Formula & Symmetry & Case & Theory & Remark & Result & observed \\
\hline
TiW & Cmmm, No. 65 & uniaxially strained by +3% along [010] & PET-MAD-S 1.6 (machine-learned potential) & without LO-TO splitting & highest Γ-point phonon frequency 228 cm^-1 & - \\
Mg3ZnS4 & P3m1 & - & r²SCAN & - & volume per atom 22 Å^3/atom & - \\
CrN2Ti & Imma, No. 74 & - & PET-OMat-S (machine-learned potential) & - & volume per atom 9 Å^3/atom & - \\
NaCl-type barium selenide & - & - & r²SCAN & - & volume per atom 37 Å^3/atom & volume = 35.94 Å³/atom (diffraction) \\
cesium strontium chloride & P1, No. 1 & applied [100]–[010] shear of +1.5% & GGA-PBE & - & mean nearest-neighbour distance 3.072 angstrom; minimum distance from Cl to its nearest neighbors 2.854 angstrom; longest Cl–neighbour distance in the first coordination sphere 2.860 angstrom & - \\
MgZnO2 & R-3m & -2.25% uniaxial strain along [0001], other dimensions held & PET-OMat-S+D3(BJ) (machine-learned potential) & - & strain energy per atom 4.882 meV/atom; longitudinal stress in uniaxial tension (+) or compression (−) -7.244 GPa & - \\
Ba3Ca3InBiO2 & P-4m2 & - & SevenNet-0 (machine-learned potential) & - & lowest optical-branch frequency at the BZ center (negative for an imaginary mode) -45.52 cm^-1 & - \\
Sn4SSe3 & P4/mmm & on the lattice of Pb4SSe3 & GGA-PBE & - & lowest optical-branch frequency at the BZ center (negative for an imaginary mode) -101.6 cm^-1 & - \\
BiCl6NaRb2 & P4/mmm, No. 123 & - & GGA-PBE & - & mass density 2.996 g/cc; mean nearest-neighbour distance 2.850 angstrom; lattice constant a 5.468 angstrom; length of lattice vector c 11.41 angstrom; ⟨d_NN⟩ (Na site, 6-fold coordination) 2.834 angstrom & - \\
CuOSSb & R3m, No. 160 & - & SevenNet-0 (machine-learned potential) & - & enthalpy of formation -0.5 eV per atom & - \\
GeIn2O7Sn & Cm, No. 8 & - & SevenNet-0 (machine-learned potential) & - & volume per atom 14 Å^3/atom & - \\
Pb3S2Se2Sn & Pmmm, No. 47 & uniaxially strained by -2% along [100] & revPBE & - & volume per atom 29 Å^3/atom & - \\
cadmium oxide & F-43m, No. 216 & (110) in-plane biaxial strain of +2% & MACE-MPA-0 (machine-learned potential) & - & strain energy per atom 4.838 meV/atom; direction-averaged in-plane stress σ_ip (positive for tension) 2.332 GPa & - \\
titanium dioxide & P63/mmc, No. 194 & - & GGA-PBEsol & - & mass density 1.827 g/cc; mean nearest-neighbour distance 1.806 angstrom; lattice constant a 5.903 angstrom; length of lattice vector c 9.622 angstrom; ⟨d_NN⟩ (Ti site, 4-fold coordination) 1.806 angstrom & TiO2 (rutile, P42/mnm): density = 4.25 g/cm³ (from X-ray cell) \\
LuO7ScSi2 & C2, No. 5 & - & GGA-PBEsol & - & ⟨d_NN⟩ (Sc site, 6-fold coordination) 2.116 angstrom & - \\
HfO4Sn & P21/c, No. 14 & uniaxially strained by +1% along [001] & GGA-PBEsol & - & strain energy per atom 0.606 meV/atom; longitudinal stress in uniaxial tension (+) or compression (−) 1.705 GPa & - \\
Al3As2InP2 & R3m, No. 160 & - & GGA-PBEsol & - & directionally averaged hole effective mass (harmonic mean) 0.261 mₑ & - \\
Cu2InGaO4 & P-3m1 & +1.5% uniaxial strain along [0001] & GGA-PBEsol & - & lowest optical-branch frequency at the BZ center (negative for an imaginary mode) 45.58 cm^-1 & - \\
MgCd2SnO4 & Amm2 & +1% uniaxial strain along [010] & PBE+D3(BJ) & - & directionally averaged hole effective mass (harmonic mean) 0.691 mₑ; strain energy per atom -0.010 meV/atom; longitudinal stress in uniaxial tension (+) or compression (−) 0.589 GPa & - \\
wurtzite beryllium oxide & P63mc, No. 186 & uniaxially strained by +3% along [0001] & GW (G0W0@PBE) & - & calculated band-gap energy 10.0 eV & unstrained BeO (P63mc): band gap = 10.6 eV \\
Ga2SeTe & P3m1, No. 156 & uniaxially strained by -0.8% along [11-20] & MACE-MPA-0+D3(BJ) (machine-learned potential) & - & strain energy per atom 0.338 meV/atom; longitudinal stress in uniaxial tension (+) or compression (−) -0.508 GPa & - \\
AlInNSb & P3m1, No. 156 & - & GGA-PBEsol & - & lowest optical-branch frequency at the BZ center (negative for an imaginary mode) 60.57 cm^-1 & - \\
IrSi & Pm-3m & at 1.5 GPa & GGA-PBE & - & volume per atom 14 Å^3/atom & IrSi (Pnma) at ambient pressure: volume = 13.99 Å³/atom (diffraction) \\
NiPtSi & F-43m, No. 216 & 2.5 GPa & rSCAN & - & density of states within about 0.2 eV of the Fermi energy 0.559 states/eV per atom; mean carrier speed at the Fermi energy 7.261 10⁵ m/s & - \\